Computed values

When monoclinic Sn5Ge6C in Pm is calculated with LDA (remark: doubtful: it includes the strain energy of another functional's geometry), the formation enthalpy is 0.32 eV/atom.
We ran BEEF-vdW on CoPdZnO4 in Imma (remark: doubtful: it includes the strain energy of another functional's geometry) and found that its formation enthalpy is -0.87 eV/atom.
We ran r²SCAN on Sc4CPb2 in I4/mmm and found that its formation enthalpy is -0.81 eV/atom.
When rhombohedral Pt4Cu3 in R3 is calculated with HSE (remark: doubtful: it includes the strain energy of another functional's geometry), the formation enthalpy is -0.18 eV/atom.
We ran GGA-PBEsol on tetragonal ordered Ni2CuIn0.5Ga0.5 in I4/mmm and found that its formation enthalpy is -0.17 eV/atom.
When orthorhombic Ga7P3AsSb3 in Imm2 is calculated with PET-OMAD-S (machine-learned potential), the formation enthalpy is 0.01 eV/atom.
When cubic TiBi in Pm-3m is calculated with HSE (remark: doubtful: it includes the strain energy of another functional's geometry), the formation enthalpy is 0.08 eV/atom.
When trigonal CuAuInSn2 in P3m1 is calculated with TM, the formation enthalpy is -0.01 eV/atom.
We ran PET-OMat-S (machine-learned potential) on Ag2Cu4Au3Sn3 in P3m1 and found that its formation enthalpy is 0.04 eV/atom.
We ran MACE-MPA-0 (machine-learned potential) on monoclinic ordered Ba0.5Ca0.5Cu4As2 in C2/m and found that its formation enthalpy is -0.32 eV/atom.
When triclinic C2H7N3Se2 in P-1 is calculated with r2SCAN+D3(BJ), the formation enthalpy is 0.01 eV/atom.
When tetragonal ordered Hg0.8Zn0.2Se0.2Te0.8 in I-4m2 is calculated with AM05, the formation enthalpy is -0.23 eV/atom.
We ran r²SCAN on hexagonal HfZr5N6 in P-62m and found that its formation enthalpy is -1.62 eV/atom.
When tetragonal YCrCo6 in P4/mmm is calculated with GGA-PBEsol (remark: doubtful), the formation enthalpy is 0.08 eV/atom.
When tetragonal Fe2ZrSi2 in I4/mmm is calculated with GGA-PBEsol, the formation enthalpy is -0.73 eV/atom.
When hexagonal BiTe in P6_3/mmc is calculated with PET-MAD-S 1.6 (machine-learned potential), the formation enthalpy is 0.10 eV/atom. When BiTe (P-3m1) is measured, the formation enthalpy is -34 kJ/mol, or -0.1762 eV/atom (298 K, EMF of concentration cells).
When Er2CCl2 in P-3m1 is calculated with MACE-MPA-0+D3(BJ) (machine-learned potential), the formation enthalpy is -1.73 eV/atom.
When monoclinic Ge6S5 in C2/m is calculated with GGA-PBEsol, the formation enthalpy is -0.12 eV/atom.
We ran HSE on orthorhombic Ba2ScBiTi2O9 in Cmmm and found that its formation enthalpy is -2.92 eV/atom.
When rhombohedral Ta3WSe6 in R3 is calculated with HSE (remark: doubtful: it includes the strain energy of another functional's geometry), the formation enthalpy is -0.49 eV/atom.
When monoclinic PdPt3Si4 in Cm is calculated with rSCAN (remark: doubtful: it includes the strain energy of another functional's geometry), the formation enthalpy is -0.63 eV/atom.
We ran PET-OMat-S (machine-learned potential) on WCo4Al5 in P4/mmm and found that its formation enthalpy is -0.46 eV/atom.
We ran GGA-PBEsol on monoclinic PdGe2 in C2/m and found that its formation enthalpy is -0.26 eV/atom.
When monoclinic ordered NiGe0.5Si0.5 in P2_1 is calculated with LDA (remark: doubtful: it includes the strain energy of another functional's geometry), the formation enthalpy is -0.34 eV/atom.
We ran LDA on Ni7Al in Fm-3m (remark: doubtful: it includes the strain energy of another functional's geometry) and found that its formation enthalpy is -0.20 eV/atom.
We ran MS-B86bl on URh2Ge2 in P4/nmm (remark: not the ground state; doubtful: it includes the strain energy of another functional's geometry) and found that its formation enthalpy is -0.53 eV/atom.
We ran MACE-MPA-0 (machine-learned potential) on monoclinic LaAu2BiS4 in P2/m (remark: doubtful: it relaxed to a cell whose proportions differ from the given one's by over 8%) and found that its formation enthalpy is -0.58 eV/atom.
We ran r²SCAN on rhombohedral V3Re4 in R-3 and found that its formation enthalpy is -0.37 eV/atom.
We ran SevenNet-l3i5 (machine-learned potential) on orthorhombic TiMoNiGa5 in Pmm2 and found that its formation enthalpy is -0.27 eV/atom.
We ran GGA-PBEsol on MnGeO3 in Cmcm (remark: not the ground state) and found that its formation enthalpy is -1.52 eV/atom.
We ran r²SCAN on orthorhombic FeMnPtAu5 in Pmm2 and found that its formation enthalpy is -0.08 eV/atom.
We ran GGA-PBEsol on orthorhombic ordered Mg0.5Zn0.25Hg0.25Te in Aem2 and found that its formation enthalpy is -0.53 eV/atom.